Simulation summary

With HSE, we obtain for a (0001) film of NbRu3 (about 9 Å thick, with Co for the outermost Ru) a net moment of 0.68 μB per atom.

With DFT-LDA, we obtain for I on the Te site in lanthanum cobalt telluride La₅Co₂Te (Fmmm) (1 in 4) (remark: doubtful: the cells may differ in a second way, such as a distortion that only some of them made, so their differences needn't come from the stated change) a density of states within about 0.4 eV of the Fermi level of 0.979 states/eV per atom.

Calculations on the Hf-Mo-Al compound Hf₆MoAl (I4/mmm) with GGA-PBEsol yield a density of states within about 0.2 eV of the Fermi level of 0.800 states/eV per atom, a shear modulus (Hill average) of 55.18 GPa, a Young's modulus (Hill average) of 144.4 GPa, an elastic constant C11 of 186.6 GPa, an elastic constant C12 of 90.57 GPa and an elastic constant C13 of 104.8 GPa.

With HSE, we obtain for a neutral Pt monovacancy (4-fold site) in strontium platinum silicide Sr₂Pt₄Si₃ (C2) (36-atom cell, from the pure elements) (remark: doubtful: it includes the strain energy of another functional's geometry) a defect formation energy of 1.99 eV.

In experiments on undoped Hf3N4 (I-43d), the band gap is 2.05 eV (soft X-ray absorption and emission spectroscopy). With HSE, we obtain for Rh on the Hf site in c-hafnium(IV) nitride (1 in 12) a calculated widest gap near the Fermi level of 1.589 eV and a calculated gap between filled and empty levels of 0.000 eV.

With BEEF-vdW, we obtain for Hf₈CN₄ (R3̄m) a density of states within about 0.4 eV of the Fermi level of 0.441 states/eV per atom.

With r2SCAN+SOC, we obtain for the (110) face of Ba-Mg compound Ba₃Mg₂ (P4/mmm) (9.1 Å film) a work function of 2.46 eV.

With r²SCAN, we obtain for a neutral Se monovacancy in CaYSeS (R3m) (28-atom cell, from the pure elements) a defect formation energy of 4.75 eV.

With GGA-PBEsol, we obtain for the (100) face of barium scandium arsenide BaSc₂As₂ (I4/mmm) (4.4 Å film) a mean distance to the nearest neighbour of 2.778 Å, a distance between the film's outermost nuclei of 2.993 Å and a shortest distance between two atoms of 2.621 Å.

Calculations on a (110) film of FeCoZn (about 10 Å thick, with Rh for the outermost Co) with HSE yield a density of states within about 0.2 eV of the Fermi level of 0.168 states/eV per atom, a spin polarisation near the Fermi level of 28.73 % and a largest spin moment on one atom of 3.290 μB.

With r²SCAN, we obtain for Lu3ScH4O4Se4 (Cm) an energy of formation of -2.10 eV per atom.

Calculations on the Au-Al compound AuAl (I4/mcm) with HSE03+SOC yield a density of states within about 0.2 eV of the Fermi level of 0.242 states/eV per atom.